At the r2SCAN level, the (11-20) surface plane of RbLaO2 (space group R-3m, no. 166) (7.5 Å thin film) shows a calculated band gap of 2.6 eV.
According to PBE+D3(BJ), InAlO3 (space group R3c) has a calculated band gap of 2.5 eV.
According to LDA, Mg3Cu5 (space group C222) has a calculated band gap of 0.0 eV.
According to HSEsol, a two-dimensional crystal of TiCrS4 (space group P2/m, no. 10) (1L nanosheet) has a calculated band gap of 0.0 eV.
At the rev-vdW-DF2 level, a two-dimensional crystal of CrSbS3 (space group P3m1, no. 156) (3L) shows a calculated band gap of 0.0 eV. In the lab, bulk CrSbS3 (Pnma) shows a band gap of 0.9 eV (resistivity against temperature).
According to PBE+D3(BJ), beta-Si3N4 (space group P63/m, no. 176) has a calculated band gap of 4.3 eV. In the lab, Si3N4 (amorphous) shows a band gap of 5.0 eV (stoichiometric).
At the PBEsol level, the (110) surface of beta-LiPb (space group Pm-3m) (12.4 Å film) shows a calculated band gap of 0.0 eV.
According to HSE06@PBE, a two-dimensional crystal of SnSSe (space group P3m1, no. 156) (2L) has a calculated band gap of 1.4 eV. Experiment gives SnSSe (alloy, P-3m1) a band gap of 1.59 eV (nanostructure, diffuse reflectance).